Lattice constant c: calculated and measured

1T-Nb2CS2 (P-3m1): expt.: 8.547 Å (diffraction) | calculated: r2SCAN+D3(BJ) 8.568 Å; PBE+D3(BJ) 8.438 Å
KCr4O8 (I4/m): expt.: 2.93 Å | calculated: r2SCAN 2.937 Å; PBE+U 3.001 Å
alpha-Sr2VO4: expt.: 12.57 Å (tetragonal, polycrystal, powder X-ray diffraction) | calculated: PBE 12.75 Å; PBEsol 12.56 Å; r2SCAN 12.71 Å
Sc5Ge3 (P63/mcm): expt.: 5.883 Å (Mn5Si3 type, x-ray diffraction); 5.88 Å (hexagonal) | calculated: HSE06 5.896 Å; r2SCAN 5.902 Å; PBE 5.905 Å
InZr3C2 (P63/mmc): expt.: 20.252 Å | calculated: r2SCAN 20.39 Å
Zr2AlC MAX phase: expt.: 14.56 Å; 14.571 Å (polycrystal, XRD) | calculated: PBE 14.61 Å; LDA 14.39 Å; r2SCAN 14.59 Å
GdCo2Ge2 (I4/mmm): expt.: 10.096 Å (CeAl2Ga2 type); 10.1 Å (ThCr2Si2-type tetragonal, 300 K, powder x-ray diffraction) | calculated: PBEsol 10.08 Å; PBE 10.18 Å
ScMnO3 (P63cm): expt.: 11.179 Å (hexagonal, LuMnO3 type); 11.18 Å (hexagonal); 11.17 Å (hexagonal) | calculated: PBE+U 11.28 Å; PBEsol 11.16 Å
CuCrSe2 (R3m): expt.: 19.385 Å (powder X-ray diffraction) | calculated: LDA 18.56 Å; r2SCAN 19.07 Å; PBEsol 18.8 Å
CaRu2P2 (I4/mmm): expt.: 9.771 Å (ThCr2Si2 type); 9.834 Å (powder X-ray diffraction) | calculated: r2SCAN 9.849 Å; PBEsol 9.64 Å
calcite-type TiBO3: expt.: 14.949 Å (diffraction) | calculated: PBE 14.99 Å; r2SCAN 14.84 Å; PBEsol 14.72 Å
Pd3As (I-4): expt.: 4.822 Å (X-ray diffraction); 4.83 Å (DO_e); 4.817 Å (Ni3P type) | calculated: r2SCAN 4.843 Å; LDA 4.782 Å